Task: estimate the HSE result for LaTcO5 in I4_1/amd, tetragonal.
Answer: computed energy band gap 3.1 eV

Q: What does DD-r2SCANH with spin-orbit coupling give for Na3SnCl7 in Cm, monoclinic?
A: The computed energy band gap is 6.1 eV.

Task: estimate the r²SCAN result for LuCu2InTe4 in I-4, tetragonal.
Answer: computed energy band gap 1.0 eV

Q: What does DD-r2SCANH with spin-orbit coupling give for Zn4In2As3I5 in Pmm2?
A: The computed energy band gap is 1.5 eV.

Q: What does an optimally tuned hybrid give for SiPO3N in P1, triclinic?
A: The computed energy band gap is 8.9 eV.

Q: What does G0W0 with spin-orbit coupling give for ZnGe2Se in Pmn2_1, orthorhombic?
A: The computed energy band gap is 1.2 eV.

Q: What does HSE give for half-Heusler LuPtSb in F-43m, cubic?
A: The computed energy band gap is 0.3 eV.

Task: estimate the HSE result for orthorhombic LaLuO3.
Answer: computed energy band gap 6.4 eV
Measurements on it find an optical gap of 5.6 eV (at an unstated temperature, on a single crystal).

Q: What does HSE give for Mg2SiSe4 in I-4, tetragonal?
A: The computed energy band gap is 3.2 eV.

Q: What does r²SCAN give for Na4BeN2 in R-3m, rhombohedral?
A: The computed energy band gap is 0.8 eV.

Q: What does HSEsol give for stannite Ag2CdGeSe4?
A: The computed energy band gap is 0.8 eV.

Q: What does HSE give for Ir2HgZnIn4 in P42/m?
A: The computed energy band gap is 0.3 eV.

Q: What does HSE06+D3 give for Tl2Te in R-3m, rhombohedral?
A: The computed energy band gap is 0.0 eV.

Task: estimate the r2SCAN+rVV10 result for ordered HgSe0.2S0.8 in P3m1, trigonal.
Answer: computed energy band gap 0.0 eV

Task: estimate the GGA-PBEsol result for TlS in Fm-3m, cubic.
Answer: computed energy band gap 0.0 eV
Experiment gives TlS (I4/mcm) a band gap of 0.96 eV (single crystal, thermal gap from intrinsic conductivity normal to the cleavage plane).

Task: estimate the HSE result for KPrCdS3 in R3m (remark: 4f levels left out).
Answer: computed energy band gap 3.1 eV

Q: What does r²SCAN give for HfTaN2 in Pbcm, orthorhombic?
A: The computed energy band gap is 0.0 eV.

Task: estimate the HSE06+D3 result for titanite (CaTiSiO5) in C2/c, monoclinic.
Answer: computed energy band gap 4.8 eV

Task: estimate the r2SCANh result for BaSrZr2SeS5 in Pmc2_1, orthorhombic.
Answer: computed energy band gap 1.9 eV

Task: estimate the G0W0 with spin-orbit coupling result for ZnGeTe2 in P3m1, trigonal.
Answer: computed energy band gap 1.4 eV

Task: estimate the HSE result for ZnP2N4 in R-3, rhombohedral.
Answer: computed energy band gap 5.9 eV

Task: estimate the DD-r2SCANH with spin-orbit coupling result for CdAl4P4S in R3m, rhombohedral.
Answer: computed energy band gap 2.8 eV

Q: What does r²SCAN give for Ni2PdP in Cmcm, orthorhombic?
A: The computed energy band gap is 0.0 eV.

Task: estimate the HSE result for Hg3UO6 in R-3.
Answer: computed energy band gap 3.5 eV